Compound	Space group	Functional	Mean electron effective mass [m_e]	measured
Cs1 K1 Se3 Ti1	C2/m	r²SCAN+rVV10	4.00	-
C8H18Cl2Cu2S2	P2_1/c	r²SCAN+rVV10	4.00	-
Ba3 Sb3 Sc1	P2_1/c	r²SCAN+rVV10	1.70	-
InGeBr3	Cmcm	r²SCAN+rVV10	0.38	-
NaAg2AlF6	R-3	r2SCAN	0.53	-
Ag3 Cl1 S3 Te1	R3m	r²SCAN+rVV10	0.39	-
Cl6 Ga2 Li1 Sc1	P2_1/c	r2SCAN	2.80	-
Ba1 Co1 O8 Te2	C2/m	r²SCAN+U	0.55	-
Cu1 La1 Se2 Sr1 Te1	Cmcm	r²SCAN+rVV10	0.73	-
Tm5Ru2O12	C2/m	r2SCAN	6.80	-
C25H34O3	P1	r²SCAN+rVV10	27.00	-
Li2MgI2Br2	Cmmm	r²SCAN+rVV10	0.45	-
Bi1 F8 Tl5	R-3m	r2SCAN	1.20	-
Cs3KAu2As2	Pm	r²SCAN+rVV10	0.41	-
As2 Cs3 Na2 Rb1	P3m1	r²SCAN+rVV10	0.19	-
MoTe2	P-6m2	r²SCAN+rVV10	0.71	-
Rb2CaThTe4	P2/m	r²SCAN+rVV10	0.75	-
Tl3Ce3NpSe8	R-3m	r²SCAN+rVV10	7.00	-
Cs1 F6 Ir1 Li1	P312	r2SCAN	46.00	-
I1 Np1 Se1	Pmmn	r²SCAN+rVV10	2.90	-
ordered Rb0.5Na2.5P	Immm	r²SCAN+rVV10	0.15	-
Cu1 In5 S8	P-42m	r2SCAN	0.21	Cu1 In5 S8 (alloy, Fd-3m): electron mass 0.2 m_e (fit to temperature-dependent Hall data)
Cd1 H2 O7 P2	C2/c	r2SCAN	0.50	-
sodium titanium(III) diphosphate (NaTiP2O7)	P2_1/c	r²SCAN+U	24.00	-
Cu1 Nd1 O8 W2	P-1	r2SCAN	1.60	-
S6 Sc2 Te1 Tl2	C2/m	r²SCAN+rVV10	0.36	-
Ga3 Ir1	P4_2/mnm	r2SCAN	0.51	-
C18H14FNO4	P2_1	r²SCAN+rVV10	5.20	-
monoclinic ScOF	P21/c	r2SCAN	3.40	-
Cl2 Cs1 H4 N1	I4_1/amd	r2SCAN	0.46	-
K2VSeS2	P-1	r²SCAN+rVV10	2.40	-
Ge1 Li5 P3	P2_1/c	r2SCAN	0.88	-